DFT (r2SCAN) run on Ti2TaPd (space group P4/mmm) finished: average volume per atom = 16.4 Å3/atom
SevenNet-l3i5 (machine-learned potential) run on NiZrF₆ (space group R3̄, no. 148) (remark: doubtful) finished: average volume per atom = 16.7 Å3/atom
WC run on tetragonal YNbO4 (space group I41/a) finished: average volume per atom = 12.2 Å3/atom [lab value: YNbO4 (C2/c): volume 12.22 Å³/atom (diffraction)]
SevenNet-l3i5 (machine-learned potential) run on LaYCN₂O₂ (space group P3m1, no. 156) finished: average volume per atom = 15.5 Å3/atom
DFT (r2SCAN) run on Al₆P₅As (space group P4̄m2, no. 115), -1.6% [001] uniaxial strain finished: average volume per atom = 20.7 Å3/atom
r2SCAN+SOC run on Ag₅Cu (space group P4/mmm, no. 123) finished: average volume per atom = 16.3 Å3/atom
DFT (r2SCAN) run on Sc₂RuNi (space group Fm3̄m, no. 225) finished: average volume per atom = 15.9 Å3/atom
HISS run on AgCuAl₂ (space group R3m, no. 160) finished: average volume per atom = 15.2 Å3/atom